DFT results

crystal  space group  case  functional  result  lab value
Zr₁₁P₄S₂₄  #12  -  r2SCAN+rVV10  total magnetic moment per atom 0.0 μB/atom  -
LiAlHO  Cm  -  r2SCAN+rVV10  mean atomic volume 10 Å^3/atom  -
Bi₃ScIr₄O₁₄  #166  -  r2SCAN  volumetric mass density 10.41 g/cm3; E_coh per atom 4.98 eV atom⁻¹; density of states at the Fermi level 0.369 per eV per atom  -
TlGaSn₇  #215  -  r2SCAN+rVV10  mean atomic volume 33 Å^3/atom  -
Ta7B2  C2/m  -  r2SCAN  mean atomic volume 15 Å^3/atom  -
AlRuO₄  #109  -  HSE06  calculated minimum direct energy gap 1.46 eV  -
BiInWSe5  C2/m  -  r2SCAN+rVV10  enthalpy of formation -0.2 eV atom⁻¹  -
Nb₂Fe  #136  -  r2SCAN  enthalpy of formation 0.0 eV atom⁻¹  -
HfWO₅  #2  -  r2SCAN+rVV10  enthalpy of formation -3.0 eV atom⁻¹  -
LaPtNbO₆  #7  -  r2SCAN  enthalpy of formation -2.4 eV atom⁻¹  -
As₂O₃ (diarsenic trioxide)  #34  -  HSE06+D3  mean atomic volume 16 Å^3/atom  As2O3 (P21/c): volume 15.30 Å³/atom (diffraction)
MoOBr₂ (molybdenum oxide dibromide)  #15  -  r2SCAN+U+rVV10  max. atomic moment 1.52 μB; magnetisation μ0M 0.22 T; lowest energy among non-FM spin configurations, referenced to FM 2 meV per magnetic atom  -
LaMgSi₂  #164  -  r2SCAN  shear modulus 34 GPa; Young modulus 86 GPa  -
Zr₆MnTe₂  #189  double counting: fixed, bands: r2scan, kelvin: 600  r2SCAN+DMFT at 600 K with a fixed double counting  minimum of the magnetic-ion character at the VBM and at the CBM (DMFT, 0 if gapless or if the gap is set by a wide band) 0.00 %  -
SrZnAl₂S₅  #19  -  r2SCAN  enthalpy of formation -1.4 eV atom⁻¹  -
Cs₈MoAs₁₄S₄  #5  (001) slab  r2SCAN+rVV10  surface energy 0.2 J/m2  -